Computed values

According to GGA-PBEsol, ordered Cd0.2Zn0.8Te0.1S0.5Se0.4 (Pm, monoclinic) (remark: doubtful: it includes the strain energy of another functional's geometry) has a heat of formation of -0.62 eV per atom. According to r²SCAN, Ni3Sn4 (C2/m, monoclinic) has a heat of formation of -0.18 eV per atom. When it is measured, the formation enthalpy is -177.3 kJ/mol. According to SevenNet-0 (machine-learned potential), a two-dimensional structure of ordered Zr0.5Ti0.5S1.25Se0.75 has a heat of formation of -1.32 eV per atom. At the LDA level, SbAsTa2O8 (Pnn2) (remark: doubtful: it includes the strain energy of another functional's geometry) shows a heat of formation of -2.52 eV per atom. At the LDA level, MgCdPbO4 (Imma, orthorhombic) shows a heat of formation of -1.73 eV per atom. According to GGA-PBE, ordered Na0.5Li0.5Cl (R-3m, rhombohedral) (remark: doubtful: it includes the strain energy of another functional's geometry) has a heat of formation of -1.83 eV per atom. According to PET-OMat-S (machine-learned potential), MnCoNi6 (P4/mmm) has a heat of formation of -0.05 eV per atom. At the SevenNet-l3i5 (machine-learned potential) level, ordered Zn3Al0.5Ga1.5O6 (Pm, monoclinic) shows a heat of formation of -1.70 eV per atom. At the GGA-PBE level, ordered AlAs0.75Sb0.25 (Amm2, orthorhombic) shows a heat of formation of -0.38 eV per atom. At the r²SCAN level, Li4SiCPN3 (Amm2, orthorhombic) (remark: doubtful: it includes the strain energy of another functional's geometry) shows a heat of formation of -0.44 eV per atom. According to SevenNet-0 (machine-learned potential), ordered Cs0.5Rb0.5BiF4 (P2/m, monoclinic) has a heat of formation of -2.55 eV per atom. According to LAK, KSbS2 (C2/c, monoclinic) (remark: doubtful: it includes the strain energy of another functional's geometry) has a heat of formation of -0.93 eV per atom.